With BEEF-vdW, we obtain for USi2 (space group I41/amd) a spin moment per U atom of 2.04 μ_B.

With r2SCANh, we obtain for argutite (GeO2) a calculated band gap of 3.67 eV. In experiments on it, the band gap is 4.6 eV (rutile, single crystal, spectroscopic ellipsometry).

With SCAN, we obtain for C40 CrSi2 (space group P6222) a unit-cell parameter a of 4.368 Å and a lattice parameter c of 6.288 Å. As measured, CrSi2 (P6222) has a = 4.42, c = 6.35 Å (C40).

With G0W0 and the Wannier-Mott model, for the lowest exciton, which may be dark or indirect, we obtain for AsSeI (space group P2_1/c, No. 14) (lattice parameters and atomic positions from r2SCAN+rVV10) (remark: with the binding by the Wannier–Mott model) a calculated E_g (optical) of 2.12 eV.

With r2SCANh, we obtain for Na2Ta4O11 (space group R-3c, No. 167) a calculated band gap of 4.86 eV. In experiments on it, the band gap is 4.1 eV (powder, UV-vis diffuse reflectance).

With vdW-DF-cx, we obtain for monoclinic Cu2GeS3 (space group Cc) a unit-cell parameter a of 6.409 Å, a lattice constant b of 11.184 Å, a lattice parameter c of 6.443 Å and a β of 109.06 degrees. Experiment gives it a = 6.439, b = 11.307, c = 6.42 Å (polycrystal, powder XRD, on the paper's own axes).

Calculations on CsMnBr3 (space group P6_3/mmc, No. 194) with optB88-vdW yield a volume of 31.9 Å3/atom. Measurements on it find a volume of 32.76 Å³/atom (diffraction).

With r2SCAN+D3, we obtain for AuCu3-type YPt3 a unit-cell parameter a of 4.075 Å. In experiments on it, a = 4.075 Å (ordered Cu3Au type).

Calculations on orthorhombic perovskite LaGaO3 with PBEsol yield an ε_inf of 5.08.

With PBE, we obtain for Cs2W3O9(TeO3) (space group P6_3, No. 173) an ε_inf of 4.27.

Calculations on Cs2SnP2Se6 (space group P21/c) with SCAN yield an E_f of -0.69 eV/atom.

With RPBE, we obtain for NaOsO3 (space group Pnma, No. 62) a G (polycrystalline average) of 87.3 GPa, a Young's modulus (isotropic average) of 218 GPa, a ν_iso of 0.249, an elastic constant C11 of 254 GPa, an elastic constant C12 of 67.6 GPa and an elastic constant C13 of 122 GPa.

With PBE0, we obtain for β-Ag2Te (space group P21/c) a calculated direct band gap of 0.56 eV.

With r2SCAN+rVV10, we obtain for TiBr4 (space group Pa-3, No. 205) a unit-cell parameter a of 11.079 Å. Experiment gives it a = 11.27 Å (D1_1 (SnI4 type), diffraction).

Calculations on KBaB5O9 (space group P2_1/c, No. 14) with vdW-DF2 yield a unit-cell parameter a of 6.801 Å, a lattice constant b of 14.737 Å, a lattice parameter c of 8.554 Å and a β of 104.84 degrees.

With vdW-DF3-opt2, we obtain for geikielite (MgTiO3) a compression modulus of 170 GPa. As measured, MgTiO3 (R-3) has a bulk modulus of 161 GPa (single crystal, high-pressure single-crystal X-ray diffraction).

With r2SCAN, we obtain for SnP2S6 (space group R3, No. 146) a unit-cell parameter a of 6.074 Å and a lattice parameter c of 20.298 Å. Measurements on SnP2S6 (R3) find a = 5.999, c = 19.424 Å (layered rhombohedral R3, hexagonal setting).

With BLYP, we obtain for α-BeO a volume of 7.1 Å3/atom. In experiments on it, the volume is 6.90 Å³/atom (diffraction).

Calculations on beta-GaS (space group P63/mmc) with r2SCAN+rVV10 yield a volume of 21.6 Å3/atom. Measurements on it find a volume of 21.57 Å³/atom (diffraction).

Calculations on rock salt LaN (space group Fm-3m, No. 225) with r2SCANh yield a calculated band gap of 0.75 eV.

With HSE06, we obtain for SrFe2As2 (space group I4/mmm, No. 139) (remark: in its own antiferromagnetic order) a magnetization M of 0.00 μB/atom.

Calculations on LiSrAl3N4 (space group P-1) with B3LYP yield a calculated band gap of 4.66 eV. As measured, it has an optical gap of 4.7 eV.

Calculations on cubic SrF2 (space group Fm-3m, No. 225) with rev-vdW-DF2 yield a compression modulus of 71 GPa. Experiment gives it a bulk modulus of 70 GPa (cubic, 293 K, polycrystal average from single-crystal data).

With BEEF-vdW, we obtain for magnetite (Fe3O4) (space group Fd-3m) a unit-cell parameter a of 8.451 Å. In the lab, it shows a = 8.397 Å (diffraction).